Simulation summary

## gas-phase ligand exchange Si(CH3)3(N(CH3)2) + AlH3 → SiH(CH3)3 + AlH2(N(CH3)2)
CCSD(T)//ωB97X-D3(BJ) results
remark: not checked against measurements
activation enthalpy ΔH‡ at 298 K for the singlet pathway from isolated reactants: -16.1 kJ/mol

## the reaction Ta(CH3)3Cl* → Ta(CH3)2Cl* + CH3* on Al-terminated Al3Ta(110)
rev-vdW-DF2 results
remark: this method puts whole depositions too far uphill
energy change of the surface reaction, each species adsorbed on its own: 0.20 eV

## Mo(NH)(CO)$_4$* on the Mo/N-terminated β-Mo$_2$N(001) surface
rev-vdW-DF2 results
remark: some starts fell apart, so it may be short-lived
smallest bond length between Mo of the adsorbate and N of the surface: 2.20 angstrom
shortest Mo-Mo bond length at the adsorbate/surface interface: 2.71 angstrom
smallest bond length between C of the adsorbate and Mo of the surface: 2.12 angstrom
smallest bond length between O of the adsorbate and Mo of the surface: 2.17 angstrom
smallest bond length between N of the adsorbate and Mo of the surface: 2.09 angstrom
longest Mo-C bond length in the adsorbate: 2.33 angstrom

## Sc-doped m-ZrO$_2$ (P21/c), 12.5 cat% Sc, with 3.12% compensating O vacancies, fully relaxed, single Zr$_{28}$Sc$_4$O$_{62}$ SQS
PBEsol results
remark: not checked against measurements
pseudocubic lattice parameter, shortest axis: 5.144 angstrom
intermediate-length cell edge in the pseudocubic setting: 5.185 angstrom
longest pseudocubic lattice parameter: 5.292 angstrom

## single Rh adatom at an A-type step on Rh(111) with 50% Ni in the edge row, at every other site
PBEsol results
remark: the same calculation in r2SCAN+rVV10 missed its lab check on barriers; the added element's arrangement is assumed
hopping activation energy on the upper side of the step, on the terrace: 0.183 eV
hopping activation energy along the base of the step: 0.894 eV
step-descent barrier by hopping, from the upper step edge: 0.718 eV
additional step-edge barrier for hopping down, taken as descent saddle energy minus terrace saddle energy: 0.574 eV
activation energy for step descent via the exchange mechanism, starting at the upper edge: 0.238 eV
Schwoebel barrier for exchange at the step edge (descent saddle less terrace saddle): 0.093 eV

## ZrSiO$_4$ (zirconium silicate) (I4$_1$/amd), silicon–oxygen divacancy (V$_\text{Si}$–V$_\text{O}$), most stable configuration of each charge state
r²SCAN results
remark: not checked against measurements
relaxation volume in charge state -2 with the Fermi level at the valence band maximum: 6.1 Å^3
defect relaxation volume in charge state -2 at E$_F$ = E$_{CBM}$: -2.8 Å^3
strain derivative of the defect formation energy, dE_f/dε, for biaxial tension in the (001) plane, q = -2, E$_F$ at the VBM: -89 meV/%
strain derivative of the defect formation energy for uniaxial stress along [100] (tensile strain positive), charge state -2, E$_F$ at the VBM, minimum over defect orientations: -81 meV/%
formation energy change per unit tensile strain under [100] uniaxial stress, highest value over orientations, q = -2, E$_F$ at the valence band maximum: -4 meV/%

## α-cristobalite SiO2(101) with 4.9 single silanols per nm², N atom (in C7H11NZr; bonded to 2 C and Zr; accepting an H bond from O) of the adsorbed product of the step O-Zr(C5H5)(NMe2)2* + H → O-Zr(C5H5)(NMe2)* + HNMe2 (earlier: ZrCp(NMe2)3 binds at O-H and loses NMe2 as HNMe2), coverage 0.61 per nm²
PBEsol ΔSCF on r2SCAN+rVV10 geometries results
remark: its lab check passed, but had no case like this; the product may have lower forms
N 1s core-electron binding energy (CEBE) from the adsorbate-free substrate's vacuum level on a scale anchored to one measured line: 403.14 eV

## the reaction SiCl2I2* → SiCl2I* + I* on Si-terminated hexagonal MoSi2(10-11)
optB88-vdW//rev-vdW-DF2 results
remark: the same calculation in rev-vdW-DF2 missed its lab check; the surface itself rearranges
forward activation barrier from the adsorbed reactant: 0.47 eV
transition-state energy relative to the gas-phase reactant: -0.30 eV

## substrate-free Hf$_{0.5}$Zr$_{0.5}$O$_2$ film 6 cation layers thick, cut parallel to the (001) plane of the antipolar Pbca crystal, bare slab with cations ordered in alternating Hf and Zr planes, Miller indices for a 10.0 × 5.2 × 5.1 Å cell
PBEsol on r2SCAN+rVV10 geometries results
remark: not checked against measurements
surface energy (mean of both faces): 1.77 J/m2
total energy relative to the bulk m-phase (P21/c): 524.9 meV per cation
energy of the parent bulk crystal relative to the bulk monoclinic (P21/c) phase: 41.1 meV per cation
absolute vacuum-level difference between the two surfaces: 0.00 eV

## Mo(110) slab with a p(2×1) array of O adatoms in threefold-coordinated hollows (½ monolayer), C atom (in CO; bonded to O, and to 2 Mo of the surface) of reacted tricarbonyl(1,3-cyclohexadiene)ruthenium (split into C8H8O2Ru (on Mo and O) and CO (on Mo)), at a coverage of 0.89/nm²
r2SCAN ΔSCF on r2SCAN+rVV10 geometries results
remark: its lab check passed, but had no case like this; other products may be lower
C 1s binding energy (referenced to the Fermi level, calibrated to one measured line): 285.27 eV

## RuSi (Pm-3m), Ni on Si's site
RPBE results
remark: it's magnetic in only some functionals
local magnetic moment of the Ni defect atom, positive when parallel to the cell's total moment: 0.00 Bohr magnetons

## otherwise H-covered 4H-SiC(000-1) with bilayer steps, reaction H2O(g) → OH* + H* (dissociative adsorption; OH goes to the Si atom and H to the C atom) at an atom of a step's edge and a top atom bonded to it (bare Si and bare C), 2.62 nm² cell
r2SCAN+rVV10 results
ΔZPE‡ (transition state minus adsorbed state): -0.10 eV
ΔE$_{ZPE}$ of the TS with respect to the separated reactants: 0.02 eV
zero-point energy correction to the adsorption energy before reaction: 0.12 eV
difference in zero-point energy between the product and the separated reactants (product minus reactants): 0.11 eV

## diamond cubic silicon (Fd$\bar{3}$m), substitutional zinc (Zn$_\text{Si}$), total magnetic moment 1 μB for q = -1 and 0 μB for q = -2
DD-r2SCAN results
remark: the carrier changes its orbital on the way; this level is far from its measurements; from an extrapolated curve; such barriers missed their lab check, and real ones can be far lower
classical hole capture barrier at charge -2 from the configuration coordinate diagram: 0.75 eV

## H-terminated Si(001)-(2×1) except at the reaction site, reaction Si2H6(g) → Si2H5* + H* (dissociative adsorption) at the two atoms of one dimer (bare Ge and bare Ge), 2.36 nm² slab cell
HSE06-D3(BJ)//r2SCAN+rVV10 results
remark: not checked against measurements
energy of adsorption before reaction, with negative values for bound states: -0.58 eV
reaction energy ΔE, separated reactants → product: -2.05 eV

## amorphous Ga2O3, O atom (bonded to 3 Ga; 2.83 Å from the defect) at interstitial H (charge +1; as a hydroxyl; nearest metals Ga at 2.4 Å, Ga at 2.5 Å, Ga at 2.5 Å, Ga at 2.7 Å and Ga at 2.8 Å)
r²SCAN results
remark: such values missed their lab check; a learned potential made the glass
C_Q(¹⁷O): 5.77 MHz
electric field gradient asymmetry parameter: 0.68

## wurtzite GaN (P63mc), Ag on Ga's site, charge -2, no free-carrier scattering, 1e20 defects/cm³
PBEsol (partly with r2SCAN force constants) + T-matrix and Boltzmann transport results
remark: the same calculation in r2SCAN missed its lab check on dopants that give free carriers; the defect's scattering is probably a little low
mean defect scattering rate of 1 THz phonons: 0.20 ns⁻¹
mean defect scattering rate of 1.5 THz phonons: 2.3 ns⁻¹
mean defect scattering rate of 2 THz phonons: 190 ns⁻¹
mean defect scattering rate of 3 THz phonons: 36 ns⁻¹
mean defect scattering rate of 4 THz phonons: 75 ns⁻¹
mean defect scattering rate of 6 THz phonons: 77 ns⁻¹

## the gas-phase abstraction Cu(iPr-amd) + OH → Cu(CH3CH(CH2)NC(CH3)NCH(CH3)CH3) + H2O, iPr-amd: N,N'-diisopropylacetamidinate
ωB97X-D3(BJ) results
ΔS of reaction at 1 bar and 298 K: -5.6 J/(mol K)
ΔZPE of reaction: 0.3 kJ/mol

## terbium-doped HfO$_2$ in the polar Pca2_1 phase, Tb on 12.5% of cation sites with compensating V_O on 3.12% of O sites, zero stress, single Hf$_{28}$Tb$_4$O$_{62}$ SQS, single domain, axis 1 ∥ long axis, axis 3 ∥ P (fluorite reference)
HSE06 results
remark: not checked against measurements
elastic stiffness constant C$_{11}$: 321 GPa
elastic stiffness constant C$_{22}$: 384 GPa
elastic stiffness constant C$_{33}$: 387 GPa
elastic stiffness constant C$_{23}$: 130 GPa
elastic stiffness constant C$_{13}$: 102 GPa
elastic stiffness constant C$_{12}$: 134 GPa

## clean Si(001)-(2×1) with one Sb atom in the nearest equivalent top-layer site not bonded to the reaction site, reaction GeH4(g) → GeH3* + H* (dissociative adsorption) at the two atoms of one dimer (bare Si and bare Si), 2.36 nm² slab cell
rev-vdW-DF2//r2SCAN+rVV10 results
remark: r2SCAN+rVV10 missed its lab check on barriers
forward reaction barrier from the adsorbed state: 0.36 eV
ΔE‡ measured from the infinitely separated reactants: -0.01 eV
ΔE‡_rev: 2.22 eV

## CaPdIn$_4$ (Cmcm), r2SCAN-relaxed structure, a < c < b
r2SCAN + Boltzmann transport with a constant mean free path results
remark: this method missed its lab check
ordinary R$_H$ (B ∥ a, B → 0, 295 K): 2.42 ×10⁻¹⁰ m³/C
low-field Hall coefficient R$_0$ for H ∥ b at T = 295 K: 0.340 ×10⁻¹⁰ m³/C
low-field ordinary Hall coefficient R$_H$ at 295 K for B ∥ c: 2.87 ×10⁻¹⁰ m³/C
direction-averaged initial slope dρ_H/dB of the ordinary Hall resistivity at 295 K (negative if electron-like): 1.88 ×10⁻¹⁰ m³/C

## Si adatom on Si-terminated W5Si3-type W5Si3(100), most stable bulk-truncated termination
PBEsol results
remark: the same calculation in r2SCAN missed its lab check on pure metals' adatoms
migration energy along [001]: 0.78 eV
E$_a$ of diffusion ∥ [001], formation energy included, stoichiometric crystal at 300 °C: 1.34 eV

## Al (aluminum) (Fm$\bar{3}$m), hydrogen interstitial (H$_\text{i}$), energetically preferred site, H with 4 neighboring Al
r²SCAN results
smallest ħω of the three localized H modes in a rigid host lattice: 118 meV
energy quantum of the second-highest of the three localised hydrogen vibrations with the host held fixed: 118 meV
highest of the three localised-mode energies of hydrogen (frozen host): 118 meV

## bare Ir(111), I atom (bonded to Hf, and to Ir of the surface; one of 3 alike) of intact adsorbed HfI4, coverage 0.98 per nm²
r2SCAN+rVV10 results
remark: partly dissociated, with a bond stretched by over 18%; at best metastable, as a reacted form is lower
bond length d(I-Hf): 2.82 angstrom
distance from adsorbate I to the bonded surface Ir atom: 2.80 angstrom
vertical distance above the highest heavy atom of the adsorbate-free surface: 2.9 angstrom

## amorphous HfO2 with 6.7 OH per nm², carrying the product of Ru(tmm)(CO)3 → Ru(tmm)(CO)2* + CO, H2 adsorbed, lateral cell area: 1.19 nm²
r2SCAN+rVV10 results
remark: not checked against measurements; one patch of a glass that a learned potential made
molecular adsorption energy (negative if bound): -0.13 eV

## N at the coincidence interface of Rh(111) with Ti(0001), one solute atom per 1.00 nm², matched at 16:13 surface cells, rotated by 13.9°, Ti strained by 1.6% and 1.6%
r²SCAN results
remark: this method missed its lab check; an idealized interface, with no sites tried inside the Ti; a lower, rearranged form isn't counted; the conductor would break within itself first
ΔW$_{sep}$ per solute atom (Rice-Wang), solute on the Ti fracture surface, negative for embrittlement: -1.03 eV
change in ideal work of separation per area, solute remaining on the Ti surface: -0.16 J/m2

## bare TiSi$_2$ (C54) (001), HfI4 adsorbed, lateral cell area: 1.57 nm²
r2SCAN+rVV10 results
remark: not checked against measurements; the slab has a lower form
molecular adsorption energy (negative if bound): -4.85 eV

## NiCl adsorbed on Al/Ni-terminated NiAl(110)
optB88-vdW//rev-vdW-DF2 results
remark: the same calculation in rev-vdW-DF2 missed its lab check
E$_{form}$ (ref. Ni(s), HCl(g), H$_2$(g)): -0.59 eV

## intermediate in the aqueous cleavage of the Si-C bond of Si(OH)3-CH2SiH3 (a cluster model of SiC or SiCO) by HF2⁻, 1 further explicit water, etchant at 1 mol/L, associative path; at this point: adduct
ωB97M-V/SMD//B3LYP-D4 results
Si-C Wiberg bond order (bond to the leaving group): 0.73
charge of the central Si in Knizia's intrinsic atomic orbital scheme: 1.82 e
IAO-derived partial atomic charge on the C being displaced: -1.12 e
WBI of the newly formed Si–F bond: 0.40

## Lu$_3$Ir$_2$Ge$_3$ (Cmcm), lattice parameters a < b < c
r²SCAN results
lattice parameter a: 4.253 angstrom
unit cell dimension b: 10.222 angstrom
unit-cell edge length c: 14.015 angstrom
expt.: a = 4.265, b = 10.191, c = 13.989 Å (diffraction, on the paper's own axes)

## Ti(NH)Br2 adsorbed on N/Ti-terminated TiN(100)
r2SCAN+rVV10//rev-vdW-DF2 results
remark: the same calculation in rev-vdW-DF2 missed its lab check
formation energy relative to Ti(s), HBr(g), NH$_3$(g) and H$_2$(g): -5.69 eV

## alpha-beryllium oxide, vacancy on O's site, neutral defects, 1 × 10²⁰ cm⁻³, directionally averaged
r2SCAN + T-matrix and Boltzmann transport results
remark: this method missed its lab check; a lower structure may have been missed; this charge state may not be the stable one
relative reduction in κ$_{ph}$ (300 K): 36 %
1/κ$_{defective}$ − 1/κ$_{pristine}$ at 300 K: 1.6 m K/kW

## the gas-phase ligand exchange Ir(acac)(cod) + BH3 → IrH(cod) + BH2OC(CH3)(CHC(CH3)(O)), acac: acetylacetonate, cod: 1,5-cyclooctadiene
transition-state theory with Eckart tunneling on ωB97M-V//ωB97X-D3(BJ) results
remark: not checked against measurements; overstated, as the saddle lies below the reactants; the pair may be trapped as a complex
log₁₀[k$_∞$(100 °C)/(cm³ molec⁻¹ s⁻¹)]: -10.3
log₁₀[k$_∞$(200 °C)/(cm³ molec⁻¹ s⁻¹)]: -10.0
log₁₀[k$_∞$(300 °C)/(cm³ molec⁻¹ s⁻¹)]: -10.3
log₁₀[k$_∞$(400 °C)/(cm³ molec⁻¹ s⁻¹)]: -10.7